[r2SCAN] TeSO4 [Cc], N substitutional on O (N_O) (site 2 of 4), sublattice concentration 1/16: total spin moment ms of the cell = 1 μ_B, max. atomic spin moment ms = 0.184 μ_B
[LDA] cadmium monoxide [P63mc], neutral missing O atom (V_O) (site 1 of 2), supercell size: 32 atoms, chemical potential limit: O-rich (remark: doubtful: it includes the strain energy of another functional's geometry): E_form = 2.81 eV
[r2SCAN] SrPd2Ga [C2/m]: density of states within about 0.4 eV of the Fermi energy = 0.380 states/eV per atom
[GW (G₀W₀@HSE06)] tetragonal PbTiO3 [P4mm]: E_onset (α = 10 μm⁻¹) = 4.896 eV, reflectance at 589 nm = 16.68 %, refractive index n (λ = 589 nm) = 2.381, k (589 nm) = 0.000, refractive index n (λ = 193 nm) = 3.057, k (193 nm) = 1.421; vs expt.: refractive index 2.668 (ceramic, at 633 nm, 300 K, ellipsometry)
[PBEsol] CoPdNi2 (11-20) surface [R3m], 6.4 Å slab: density of states within about 0.2 eV of the Fermi energy = 1.294 states/eV per atom, electron spin polarization in an energy window around EF = -71.32 %, max. atomic spin moment ms = 1.990 μ_B
[PET-OMat-S (machine-learned potential)] Cs2PtF6 [Fm-3m], (110) surface, 6.3 Å film: surface energy σ = 0.12 J/m²
[SevenNet-0 (machine-learned potential)] BaCa2ScTi2O9 [P-3m1] (remark: doubtful: the cell and its end members may not have kept one structure): ΔH_mix relative to Ba3ScTi2O9 (P-3m1) and Ca3ScTi2O9 (P-3m1) = 12.56 meV atom⁻¹
[HSE06] TiTaC2 [I41/amd], N substitutional on C (N_C), sublattice concentration 1/16 (remark: doubtful: it includes the strain energy of another functional's geometry): ΔE_sub = -1.23 eV
[HSE06] CdSiPAs [I212121]: B0 = 76 GPa
[r²SCAN+rVV10] V2Ti2O7 (010) surface [P-1], 5.0 Å slab (remark: doubtful: it includes the strain energy of another functional's geometry): surface energy σ = 0.99 J/m²
[HSE06] barium metavanadate [C222], P substitutional on O (P_O) (site 1 of 5), sublattice concentration 1/18: calculated HOMO-LUMO gap = 1.648 eV, total spin moment ms of the cell = 1 μ_B, max. atomic spin moment ms = 0.388 μ_B
[r2SCAN] ZrPtSi (10-10) surface [P63mc], 3.6 Å slab: surface energy σ = 2.17 J/m²
[PET-MAD-S 1.6 (machine-learned potential)] RhGa3 (100) surface [P42/mnm], 9.7 Å slab: surface energy σ = 1.45 J/m²
[MS-B86bl] SrAuSi [P-6m2] (remark: doubtful): density of states within about 0.4 eV of the Fermi energy = 0.489 states/eV per atom
[r²SCAN+rVV10] Zr2Co2Al [Immm]: E_f = -0.39 eV/atom
[PBEsol] CdH2F4 [Fddd]: average volume per atom = 10.3 Å³ per atom
[r2SCAN] Hg5Zn2Te7 [F222], In substitutional on Hg (In_Hg) (site 1 of 3), sublattice concentration 1/10 (remark: doubtful): ΔE_sub = -0.02 eV
[HSE06] Sn5Ge4Si3 [Pm]: calculated HOMO-LUMO gap = 0.154 eV
[PET-OMAD-S (machine-learned potential)] Ba5Se3STe [Cm]: B0 = 37 GPa
[vdW-DF3-opt1] Ca2Pd2Au3 [C2/m], (110) surface, 12.0 Å film: calculated band gap Eg = 0.00 eV
[r²SCAN+rVV10] rock-salt TaC [Fm-3m], (001) surface, 6.7 Å film: WF = 3.55 eV; vs expt.: work function 4.3 eV ((001) face, experiment quoted from Aizawa)
[HISS] Y5Ag (101) surface [P4/mmm], 13.6 Å slab (remark: doubtful: it includes the strain energy of another functional's geometry): surface energy σ = 1.13 J/m²
[WC] RhPd8 (110) surface [I4/mmm], 11.6 Å slab: WF = 5.09 eV
[MVS] IrSn4, thin film exposing the (100) face, approx. thickness 13 Å, Ga instead of the outermost Sn: WF = 4.34 eV
[MS0] Ga4As3Bi [Amm2], Ge substitutional on As (Ge_As) (site 1 of 2), doped with 4.17% germanium: calculated HOMO-LUMO gap = 0.000 eV
[HSE06] A15 triniobium aluminide, Cr substitutional on Al (Cr_Al), sublattice concentration 1/16 (remark: doubtful: the cell isn't fully relaxed): density of states within about 0.4 eV of the Fermi energy = 0.947 states/eV per atom
[PBEsol+DMFT] ZrNi2Te3 [P21/m]: largest long-lived d-shell local moment in the paramagnetic state = 0.220 μ_B, highest instantaneous on-site magnetic moment of the d electrons = 1.012 μ_B, quasiparticle mass enhancement 1/Z = 1.404
[PBEsol] Sc2TiMnSi2 [P-4m2]: density of states within about 0.4 eV of the Fermi energy = 0.841 states/eV per atom, electron spin polarization in an energy window around EF = -4.41 %, max. atomic spin moment ms = 1.359 μ_B
[LDA] Cs2LiMnH6 [P-3], neutral He interstitial (He_i), 30-atom host supercell: total spin moment ms of the cell = 6 μ_B, max. atomic spin moment ms = 1.998 μ_B
[SG4] Zn3Ga5 [R-3m], neutral missing Zn atom (V_Zn), 32-atom host supercell (remark: doubtful): density of states within about 0.4 eV of the Fermi energy = 0.377 states/eV per atom
[PBEsol] TiPdNi4 [F-43m], Fe substitutional on Pd (Fe_Pd), sublattice concentration 1/4: ΔE_sub = 0.82 eV
[LDA] Ag6Al5 [Cm], Pb substitutional on Al (Pb_Al) (next to 4 Ag and 8 Al), sublattice concentration 1/15: density of states within about 0.4 eV of the Fermi energy = 0.325 states/eV per atom